[DFT-r2SCAN] ZnPdPtTi in I-4m2: density of states within about 0.2 eV of the Fermi level = 0.453 states/eV per atom, mean Fermi velocity = 1.870 10⁵ m/s
[DFT-HSE06] Bi2ZnCaBa in Cmc2_1, under biaxial strain of +0.5% in the (001) plane: computed smallest direct gap = 0.492 eV
[DFT-PBEsol] Mg3Cd3Se2Te4 in P3m1, +1% biaxial strain in the (0001) plane, other dimensions held: computed band gap = 0.90 eV
[DFT-r2SCAN] Au2Ge2BiSb in Pm, +1% uniaxial strain along [001]: lowest optical phonon at the zone centre (negative if imaginary) = 39.08 cm⁻¹
[DFT-r2SCAN] Zn2Be2TeSe3 in Pm, under biaxial strain of -1% in the (100) plane: energy relative to the unstrained cell = 1.989 meV/atom, mean in-plane stress, positive in tension = -1.528 GPa
[MACE-MPA-0 (machine-learned potential)] Ag2SbTe in P-6m2 (remark: without LO-TO splitting): highest zone-center phonon frequency = 131 cm⁻¹
[DFT-PBEsol] Sn5S2Se2Te in R3m (remark: doubtful: differences from other cells or methods may come from unequal k-meshes, smearings or other settings): lowest optical phonon at the zone centre (negative if imaginary) = 21.62 cm⁻¹
[PET-MAD-S 1.6 (machine-learned potential)] Pt2YMg in P4/mmm: volume = 18.6 Å³ per atom
[BLYP] CaLaIr in I4mm: formation energy = -0.58 eV per atom
[DFT-PBEsol] HfNbSi2As2 in P4mm: elastic constant C33 = 306.7 GPa, elastic constant C44 = 88.85 GPa, Drude plasma energy (mean over directions) = 3.573 eV, Drude plasma energy (in the basal plane) = 4.155 eV, Drude plasma energy (along c) = 1.941 eV, resistivity times mean free path, ρλ (mean over directions) = 23.80 10⁻¹⁶ Ω m²
[r2SCAN+D3(BJ)] SnS2 in R-3m, +1.6% biaxial strain in (0001), no Poisson relaxation: energy relative to the unstrained cell = 6.056 meV/atom, mean in-plane stress, positive in tension = 2.536 GPa
[DFT-HSE06] PbCl2F in I4/mmm (remark: doubtful: the cell and its end members may not have kept one structure): energy of mixing from PbF3 and PbCl3 in the Fm-3m structure = -7.891 meV/atom
[DFT-HSE06] AuCu2Pt6La3 in C2/m: density of states within about 0.4 eV of the Fermi level = 0.205 states/eV per atom
[DFT-r2SCAN] Fe2CoIr6 in P-31m (remark: doubtful): volume = 13.5 Å³ per atom
[DFT-PBEsol] Cu2CdSnSTe3 in Cm, at 2 GPa (remark: without LO-TO splitting): highest zone-center phonon frequency = 304 cm⁻¹
[EAM (force field)] Cu2WTa in Pm: bulk modulus = 125 GPa
[DD-RSH-CAM] AlGaIn2As2P2 in Cm: computed band gap = 1.59 eV
[DFT-r2SCAN] Pd2Rb3KH4 in Amm2: mean electronic relative permittivity = 4.624, long-wavelength refractive index (mean over directions) = 2.150
[DFT (LDA)] Y2ZnAl in Fm-3m (remark: doubtful: it includes the strain energy of another functional's geometry): formation energy = -0.40 eV per atom
[vdW-DF3-opt2] Cd2ZrO4 in Imma: computed band gap = 1.38 eV
[DFT-HSE06] CdHg2Te3 in Cmc21: computed band gap = 0.48 eV
[rMS-RPBEl] AlSr2O4 in I4/mmm: formation energy = -2.50 eV per atom
[EAM (force field)] Ti3Ag in Pm-3n: volume = 18.3 Å³ per atom [expt.: Ti3Ag (P4/mmm): volume = 17.31 Å³/atom (diffraction)]
[DFT-r2SCAN] Mg2CdSe2Te in Cmc21, -3% uniaxial strain along [100] (remark: without LO-TO splitting): highest zone-center phonon frequency = 292 cm⁻¹